{"compound": "Sr3MoO6", "space_group": "P2_1/c", "method": "r2SCAN", "lattice thermal conductivity κ_a at 300 K from r2SCAN BTE calculations [W/(m·K)]": 1.56, "lattice thermal conductivity along the b axis at 300 K (BTE, r2SCAN) [W/(m·K)]": 1.52, "lattice thermal conductivity along [001] at 300 K obtained by solving the BTE with r2SCAN force constants [W/(m·K)]": 1.66, "phonon mean free path at which the normalized cumulative κ_L reaches 0.5 (BTE with r2SCAN, T = 300 K) [nm]": 10.5, "direction-averaged phonon thermal conductivity of the isotopically pure crystal at 300 K from the Boltzmann transport equation with r2SCAN [W/(m·K)]": 1.62, "4-phonon to total scattering rate ratio for heat-carrying modes (phonon BTE, r2SCAN, 300 K) [%]": 20.0}
{"compound": "Si2Te3 (disilicon tritelluride)", "space_group": "C2/c", "method": "r²SCAN+rVV10", "lattice thermal conductivity κ_a at 300 K from r2SCAN BTE calculations [W/(m·K)]": 0.57, "lattice thermal conductivity along the b axis at 300 K (BTE, r2SCAN) [W/(m·K)]": 0.69, "lattice thermal conductivity along [001] at 300 K obtained by solving the BTE with r2SCAN force constants [W/(m·K)]": 6.01, "phonon mean free path at which the normalized cumulative κ_L reaches 0.5 (BTE with r2SCAN, T = 300 K) [nm]": 35.8, "direction-averaged phonon thermal conductivity of the isotopically pure crystal at 300 K from the Boltzmann transport equation with r2SCAN [W/(m·K)]": 2.50, "4-phonon to total scattering rate ratio for heat-carrying modes (phonon BTE, r2SCAN, 300 K) [%]": 16.0}
{"compound": "BaCaMgWN4", "space_group": "I-4", "method": "r2SCAN", "lattice thermal conductivity κ_a at 300 K from r2SCAN BTE calculations [W/(m·K)]": 5.22, "lattice thermal conductivity along the b axis at 300 K (BTE, r2SCAN) [W/(m·K)]": 5.22, "lattice thermal conductivity along [001] at 300 K obtained by solving the BTE with r2SCAN force constants [W/(m·K)]": 3.21, "phonon mean free path at which the normalized cumulative κ_L reaches 0.5 (BTE with r2SCAN, T = 300 K) [nm]": 44.0, "direction-averaged phonon thermal conductivity of the isotopically pure crystal at 300 K from the Boltzmann transport equation with r2SCAN [W/(m·K)]": 4.57, "4-phonon to total scattering rate ratio for heat-carrying modes (phonon BTE, r2SCAN, 300 K) [%]": 5.3}
{"compound": "pyrite-type SnO2", "space_group": "Pa-3", "lab value": "SnO2 (P42/mnm): thermal conductivity 98 W/(m K) (along c, 300 K); SnO2 (rutile, P42/mnm): thermal conductivity 55 W/(m K) (in the basal plane)", "method": "r2SCAN", "lattice thermal conductivity κ_a at 300 K from r2SCAN BTE calculations [W/(m·K)]": 19.92, "lattice thermal conductivity along the b axis at 300 K (BTE, r2SCAN) [W/(m·K)]": 19.92, "lattice thermal conductivity along [001] at 300 K obtained by solving the BTE with r2SCAN force constants [W/(m·K)]": 19.92, "phonon mean free path at which the normalized cumulative κ_L reaches 0.5 (BTE with r2SCAN, T = 300 K) [nm]": 47.2, "direction-averaged phonon thermal conductivity of the isotopically pure crystal at 300 K from the Boltzmann transport equation with r2SCAN [W/(m·K)]": 20.60, "4-phonon to total scattering rate ratio for heat-carrying modes (phonon BTE, r2SCAN, 300 K) [%]": 2.3}
{"compound": "Zn2OSe", "space_group": "I-42d", "method": "r2SCAN", "lattice thermal conductivity κ_a at 300 K from r2SCAN BTE calculations [W/(m·K)]": 10.82, "lattice thermal conductivity along the b axis at 300 K (BTE, r2SCAN) [W/(m·K)]": 10.82, "lattice thermal conductivity along [001] at 300 K obtained by solving the BTE with r2SCAN force constants [W/(m·K)]": 12.27, "phonon mean free path at which the normalized cumulative κ_L reaches 0.5 (BTE with r2SCAN, T = 300 K) [nm]": 94.0, "direction-averaged phonon thermal conductivity of the isotopically pure crystal at 300 K from the Boltzmann transport equation with r2SCAN [W/(m·K)]": 11.80, "4-phonon to total scattering rate ratio for heat-carrying modes (phonon BTE, r2SCAN, 300 K) [%]": 9.7}
{"compound": "Mg3VS4", "space_group": "R-3m", "method": "r²SCAN+rVV10", "remark": "without scattering by spins", "lattice thermal conductivity κ_a at 300 K from r2SCAN BTE calculations [W/(m·K)]": 10.87, "lattice thermal conductivity along the b axis at 300 K (BTE, r2SCAN) [W/(m·K)]": 10.87, "lattice thermal conductivity along [001] at 300 K obtained by solving the BTE with r2SCAN force constants [W/(m·K)]": 9.08, "direction-averaged phonon thermal conductivity of the isotopically pure crystal at 300 K from the Boltzmann transport equation with r2SCAN [W/(m·K)]": 10.61, "maximum directional lattice thermal conductivity at 300 K from the Boltzmann transport equation with r2SCAN [W/(m·K)]": 10.87}
{"compound": "Mg2TiO3", "space_group": "R-3m", "method": "r2SCAN", "lattice thermal conductivity κ_a at 300 K from r2SCAN BTE calculations [W/(m·K)]": 42.61, "lattice thermal conductivity along the b axis at 300 K (BTE, r2SCAN) [W/(m·K)]": 42.61, "lattice thermal conductivity along [001] at 300 K obtained by solving the BTE with r2SCAN force constants [W/(m·K)]": 22.37, "phonon mean free path at which the normalized cumulative κ_L reaches 0.5 (BTE with r2SCAN, T = 300 K) [nm]": 28.9, "direction-averaged phonon thermal conductivity of the isotopically pure crystal at 300 K from the Boltzmann transport equation with r2SCAN [W/(m·K)]": 41.73, "4-phonon to total scattering rate ratio for heat-carrying modes (phonon BTE, r2SCAN, 300 K) [%]": 7.0}
{"compound": "chalcopyrite zinc germanium arsenide", "space_group": "I-42d", "lab value": "thermal conductivity 11 W/(m K) (300 K), thermal conductivity 10.5 W/(m K) (298 K)", "method": "r2SCAN", "lattice thermal conductivity κ_a at 300 K from r2SCAN BTE calculations [W/(m·K)]": 19.28, "lattice thermal conductivity along the b axis at 300 K (BTE, r2SCAN) [W/(m·K)]": 19.28, "lattice thermal conductivity along [001] at 300 K obtained by solving the BTE with r2SCAN force constants [W/(m·K)]": 20.06, "phonon mean free path at which the normalized cumulative κ_L reaches 0.5 (BTE with r2SCAN, T = 300 K) [nm]": 210.2, "direction-averaged phonon thermal conductivity of the isotopically pure crystal at 300 K from the Boltzmann transport equation with r2SCAN [W/(m·K)]": 20.15, "4-phonon to total scattering rate ratio for heat-carrying modes (phonon BTE, r2SCAN, 300 K) [%]": 8.5}
{"compound": "PbSnTe2", "space_group": "R-3m", "lab value": "Pb0.5Sn0.5Te (alloy, Fm-3m): thermal conductivity 0.77 W/(m K) (295 K, less the electrons' part)", "method": "r²SCAN+rVV10", "lattice thermal conductivity κ_a at 300 K from r2SCAN BTE calculations [W/(m·K)]": 1.15, "lattice thermal conductivity along the b axis at 300 K (BTE, r2SCAN) [W/(m·K)]": 1.15, "lattice thermal conductivity along [001] at 300 K obtained by solving the BTE with r2SCAN force constants [W/(m·K)]": 1.11, "phonon mean free path at which the normalized cumulative κ_L reaches 0.5 (BTE with r2SCAN, T = 300 K) [nm]": 3.0, "direction-averaged phonon thermal conductivity of the isotopically pure crystal at 300 K from the Boltzmann transport equation with r2SCAN [W/(m·K)]": 1.14, "4-phonon to total scattering rate ratio for heat-carrying modes (phonon BTE, r2SCAN, 300 K) [%]": 19.0}
{"compound": "ilmenite LN", "lab value": "LiNbO3 (R3c): thermal conductivity 4.5 W/(m K) (single crystal, in the basal plane, 300 K), thermal conductivity 4.4 W/(m K) (single crystal, along c, 300 K)", "method": "r2SCAN", "lattice thermal conductivity κ_a at 300 K from r2SCAN BTE calculations [W/(m·K)]": 3.21, "lattice thermal conductivity along the b axis at 300 K (BTE, r2SCAN) [W/(m·K)]": 3.21, "lattice thermal conductivity along [001] at 300 K obtained by solving the BTE with r2SCAN force constants [W/(m·K)]": 2.36, "phonon mean free path at which the normalized cumulative κ_L reaches 0.5 (BTE with r2SCAN, T = 300 K) [nm]": 8.9, "direction-averaged phonon thermal conductivity of the isotopically pure crystal at 300 K from the Boltzmann transport equation with r2SCAN [W/(m·K)]": 2.93, "4-phonon to total scattering rate ratio for heat-carrying modes (phonon BTE, r2SCAN, 300 K) [%]": 16.1}
{"compound": "Li5SrMgBi2Sb", "space_group": "R3m", "method": "r²SCAN+rVV10", "lattice thermal conductivity κ_a at 300 K from r2SCAN BTE calculations [W/(m·K)]": 2.03, "lattice thermal conductivity along the b axis at 300 K (BTE, r2SCAN) [W/(m·K)]": 2.03, "lattice thermal conductivity along [001] at 300 K obtained by solving the BTE with r2SCAN force constants [W/(m·K)]": 1.30, "phonon mean free path at which the normalized cumulative κ_L reaches 0.5 (BTE with r2SCAN, T = 300 K) [nm]": 30.6, "direction-averaged phonon thermal conductivity of the isotopically pure crystal at 300 K from the Boltzmann transport equation with r2SCAN [W/(m·K)]": 1.79, "4-phonon to total scattering rate ratio for heat-carrying modes (phonon BTE, r2SCAN, 300 K) [%]": 20.7}
{"compound": "RbNaAl2(CN2)4", "space_group": "P21212", "method": "r2SCAN", "lattice thermal conductivity κ_a at 300 K from r2SCAN BTE calculations [W/(m·K)]": 2.05, "lattice thermal conductivity along the b axis at 300 K (BTE, r2SCAN) [W/(m·K)]": 2.31, "lattice thermal conductivity along [001] at 300 K obtained by solving the BTE with r2SCAN force constants [W/(m·K)]": 1.54, "phonon mean free path at which the normalized cumulative κ_L reaches 0.5 (BTE with r2SCAN, T = 300 K) [nm]": 5.0, "direction-averaged phonon thermal conductivity of the isotopically pure crystal at 300 K from the Boltzmann transport equation with r2SCAN [W/(m·K)]": 1.98, "4-phonon to total scattering rate ratio for heat-carrying modes (phonon BTE, r2SCAN, 300 K) [%]": 23.3}